{"formula": "C4Cr3Nb", "sg": "No. 221", "case": "-2% equibiaxial strain in (001)", "xc": "SCAN+rVV10", "net magnetization [μ_B/atom]": 0.79}
{"formula": "Cu2HgPbS2Se2", "sg": "Fmm2", "xc": "SevenNet-0 (machine-learned potential)", "shear modulus (VRH average) [GPa]": 10.81, "Young's modulus E in the Hill approximation [GPa]": 30.47, "ν (Hill average)": 0.409, "longitudinal wave velocity of the polycrystalline aggregate [km/s]": 3.318, "S-wave velocity of the polycrystalline material [km/s]": 1.301, "θD from elastic constants [K]": 151.0}
{"formula": "AlNi12P3", "sg": "No. 123", "xc": "PBEsol+DMFT", "highest long-lived on-site d-electron moment in the paramagnetic (PM) phase [Bohr magnetons]": 0.084, "highest instantaneous on-site magnetic moment of the d electrons [Bohr magnetons]": 1.015, "mass enhancement m*/m": 1.434}
{"formula": "O4UY", "sg": "No. 141", "xc": "PBEsol+SOC", "remark": "doubtful", "average DOS within approximately ±0.4 eV of the Fermi level [states/eV per atom]": 0.778, "largest local magnetic moment (spin contribution) [Bohr magnetons]": 0.654, "magnitude of the largest atomic orbital magnetic moment [Bohr magnetons]": 0.937}
{"formula": "C3H9ClSi", "sg": "No. 11", "xc": "rVV10", "remark": "doubtful: two programs disagree under rVV10", "atomic volume [Å^3/atom]": 10.7, "experiment": "volume 11.72 Å³/atom (157 K, diffraction)"}
{"formula": "HfO5PbSi", "sg": "No. 15", "case": "in the CaHfSiO5 lattice", "xc": "HSE06", "average distance from each atom to its closest neighbor [angstrom]": 1.791, "average Pb-site bond length (5 nearest neighbors) [angstrom]": 2.489}
{"formula": "CaZnAs", "sg": "C2/m", "xc": "r²SCAN", "average electron effective mass [mₑ]": 0.38}
{"formula": "Al4AsCu2PSe4", "sg": "No. 21", "xc": "r²SCAN", "atomic volume [Å^3/atom]": 21.6}
{"formula": "Ag3Pt4", "sg": "No. 146", "xc": "PET-OMAD-S (machine-learned potential)", "remark": "without LO-TO splitting", "highest phonon wavenumber at q = 0 (without LO–TO splitting) [cm^-1]": 191}
{"formula": "Ag2Al4Cu", "sg": "No. 160", "case": "-1% equibiaxial strain in (0001)", "xc": "HSE06", "energy relative to the unstrained structure [meV atom⁻¹]": 1.838, "mean in-plane stress σ∥ (positive = tensile) [GPa]": -1.977}
{"formula": "MgZnBiSbN4", "sg": "Pc", "case": "+2% biaxial strain in the (001) plane", "xc": "r²SCAN", "longest center-to-vertex distance in the Sb coordination polyhedron [angstrom]": 2.022, "perpendicular strain ε⊥ along the (001) normal [%]": -2.934}
{"formula": "C8H8N2O2", "sg": "C2/c", "case": "at 1.5 GPa", "xc": "r²SCAN+D3(BJ)", "longest center-to-vertex distance in the C coordination polyhedron [angstrom]": 1.449, "volumetric change [%]": -7.894}